[PBEsol] HfZr3S8 (space group R-3m): energy of formation = -1.37 eV/atom
[PBEsol] Sr3FeN3 (strontium iron nitride) (space group P63/m) (remark: not the ground state): energy of formation = -0.76 eV/atom
[MACE-MPA-0 (machine-learned potential)] Si8C7Ge (space group P3m1) (remark: doubtful: it includes the strain energy of another functional's geometry): energy of formation = -0.13 eV/atom
[SCAN] intermetallic ZrNiAuIn (space group P4mm) (remark: doubtful: it includes the strain energy of another functional's geometry): energy of formation = -0.43 eV/atom
[PET-OMat-S (machine-learned potential)] In3Al3N4P2 (space group P3m1) (remark: doubtful: it includes the strain energy of another functional's geometry): energy of formation = -0.40 eV/atom
[LDA] Ni3Si5P (space group P3m1) (remark: doubtful: it includes the strain energy of another functional's geometry): energy of formation = -0.40 eV/atom
[MACE-MPA-0+D3(BJ) (machine-learned potential)] CuMn2SbSe4 (space group Cm): energy of formation = -0.28 eV/atom
[PBE+D3(BJ)] BaH2 (barium dihydride) (space group P42/mnm) (remark: doubtful: it includes the strain energy of another functional's geometry): energy of formation = -0.38 eV/atom; vs experiment: BaH2 (Pnma): formation enthalpy -178.7 kJ/mol (298 K, standard enthalpy quoted from the National Bureau of Standards tables)
[BLYP] LuTaO4 (lutetium orthotantalate) (space group P2/c): energy of formation = -3.53 eV/atom
[PBE] ordered SnSe1.5Te0.5, nanosheet: energy of formation = -0.26 eV/atom
[SevenNet-l3i5 (machine-learned potential)] SbB3N4 (space group Imm2) (remark: doubtful: it includes the strain energy of another functional's geometry): energy of formation = -0.09 eV/atom
[PBE+D3(BJ)] NaGe2 (sodium germanide) (space group P-3m1): energy of formation = -0.05 eV/atom
[rVV10] ScBN2 (space group P-6m2): energy of formation = 0.23 eV/atom
[PBE] ScCuO2 (scandium copper oxide) (space group P3m1): energy of formation = -2.21 eV/atom
[PBE] defect stannite ZnIn2Se4 (space group I-42m): energy of formation = -0.60 eV/atom
[MACE-MPA-0 (machine-learned potential)] Rb4SeS4 (space group P-43m): energy of formation = -0.68 eV/atom